Calculated properties

* CaHSCl (space group P6$_{3}$mc, #186): optB88-vdW calculated minimum direct band gap 4.037 eV
* LaZrAs (space group P4/nmm, #129): HSE heat of formation -1.13 eV per atom
* Mg2Zn3O5 (space group I4/mmm), +2% biaxial strain in the (001) plane: HSE06+BSE n at 589 nm including e–h interaction 2.036
* AgZnNO$_{4}$ (space group I$\bar{4}$, #82): MACE-MPA-0 (machine-learned potential) (remark: doubtful: the cell is unstable against strain in DFT) bulk modulus K 80 GPa
* Co$_{3}$Si$_{2}$ (space group R$\bar{3}$m, #166), constrained to the Co$_{3}$Ge$_{2}$ lattice: MACE-MPA-0 (machine-learned potential) (remark: without LO-TO splitting) highest optical phonon frequency at Γ 349 cm⁻¹
* Cu$_{2}$FeCl$_{4}$ (space group I$\bar{4}$2m, #121): r²SCAN heat of formation -0.78 eV per atom
* LiYSe$_{2}$ (space group P4/mmm, #123), constrained to the LiYS$_{2}$ lattice: WC D(E) averaged from about 0.2 eV below to about 0.2 eV above E$_{F}$ 0.117 states/eV per atom
* LaAu2In2 (space group I4/mmm): HSE12 calculated energy gap 0.00 eV
* ordered CdS$_{0.5}$Se$_{0.5}$ (space group I4$_{1}$/amd, #141), at 2 gigapascals: PET-MAD-S 1.6 (machine-learned potential) softest optical mode frequency at q = 0 (negative if unstable) 50.55 cm⁻¹
* BaAl4 (space group I4/mmm): GGA-PBEsol heat of formation -0.25 eV per atom [expt.: formation enthalpy -28 kcal/mol (298 K)]
* NbV$_{2}$CN$_{2}$ (space group Amm2, #38), constrained to the NbMo$_{2}$CN$_{2}$ lattice: r²SCAN λ$_{ep}$ 0.581, electron MFP at 300 K 1.980 nm
* Sc$_{2}$GeTe (space group R$\bar{3}$m, #166): vdW-DF3-opt1 volume 22.6 Å³ per atom
* R-Nb$_{2}$O$_{5}$ (space group C2/m, #12), uniaxially strained by +2% along [010]: MACE-MPA-0+D3(BJ) (machine-learned potential) strain energy 3.136 meV/atom, uniaxial stress (tension positive) 3.443 GPa
* V$_{7}$Ge (space group Pm$\bar{3}$, #200): DFT-LDA (remark: doubtful: it includes the strain energy of another functional's geometry) heat of formation -0.19 eV per atom
* CsK$_{3}$H$_{3}$Br (space group Pmmm, #47): r²SCAN (remark: doubtful: the cell and its end members may not have kept one structure) energy relative to the composition-weighted average of Cs$_{4}$H$_{3}$Br and K$_{4}$H$_{3}$Br in their Pmmm forms 8.023 meV/atom
* Cl$_{3}$F (space group Cmc2$_{1}$, #36): PBEsol+D3 heat of formation -0.48 eV per atom
* Bi-I, -1.6% biaxial strain parallel to (11$\bar{2}$0): HSE12 D(E) averaged from about 0.2 eV below to about 0.2 eV above E$_{F}$ 0.042 states/eV per atom
* MgLa3Y2 (space group P4/mmm): MACE-MPA-0 (machine-learned potential) heat of formation -0.01 eV per atom
* MgCd2ZnSe4 (space group R3m): r2SCAN+D3(BJ) (remark: without LO-TO splitting) highest optical phonon frequency at Γ 312 cm⁻¹
* Al$_{2}$Se$_{5}$ (space group I4/m, #87): r2SCAN+D3(BJ)-ATM calculated energy gap 1.93 eV
* HfSn3O8 (space group Pmmm): PET-OMAD-S (machine-learned potential) (remark: without LO-TO splitting) highest optical phonon frequency at Γ 750 cm⁻¹
* ordered Ga$_{2}$SnTe$_{0.5}$S$_{0.5}$ (space group I$\bar{4}$, #82): r2SCAN+SOC heat of formation -0.22 eV per atom
* LiRuO$_{3}$ (space group P2$_{1}$/m, #11): DFT-LDA (remark: doubtful: it includes the strain energy of another functional's geometry) heat of formation -1.53 eV per atom
* WNbSiGe (space group Pmm2, #25): GGA-PBEsol bulk modulus K 190 GPa
* Cd5S2Se2Te (space group Imm2): AK13 calculated minimum direct band gap 1.937 eV
* ordered Ge$_{0.625}$Si$_{0.375}$ (space group Cm, #8), +2% biaxial strain in (010), no Poisson relaxation: HSE softest optical mode frequency at q = 0 (negative if unstable) 79.53 cm⁻¹
* RbVTe$_{3}$ (space group C222$_{1}$, #20): PBEsol+DMFT largest lasting magnetic moment of any d shell in the paramagnetic regime 0.278 μB, maximum equal-time d-shell moment 1.960 μB, mass enhancement m*/m 1.262
* Pt$_{3}$SeS$_{3}$Te$_{2}$ (space group P3m1, #156), -1.2% biaxial strain parallel to (0001): r2SCAN+D3(BJ) D(E) averaged from about 0.2 eV below to about 0.2 eV above E$_{F}$ 0.252 states/eV per atom, strain energy 2.948 meV/atom, mean in-plane stress σ$_{∥}$ (positive = tensile) -1.982 GPa
* ordered Mg$_{0.25}$Zn$_{0.75}$O (space group I$\bar{4}$2m, #121), +1% [100] uniaxial strain, lateral dimensions fixed: evGW@r2SCAN calculated minimum direct band gap 4.101 eV [expt.: Mg0.25Zn0.75O (alloy, wurtzite, P63mc): band gap 3.8 eV (film, 300 K, optical absorption)]
* BeMg$_{3}$S$_{3}$Se (space group R3m, #160): HSE calculated minimum direct band gap 3.709 eV
* Sc2TiN3 (space group Immm): MACE-MPA-0 (machine-learned potential) volume 10.8 Å³ per atom
* TiWS$_{2}$Te$_{2}$ (space group P$\bar{6}$m2, #187): r2SCAN+rVV10 largest single-site spin moment (m$_{max}$) 0.099 μB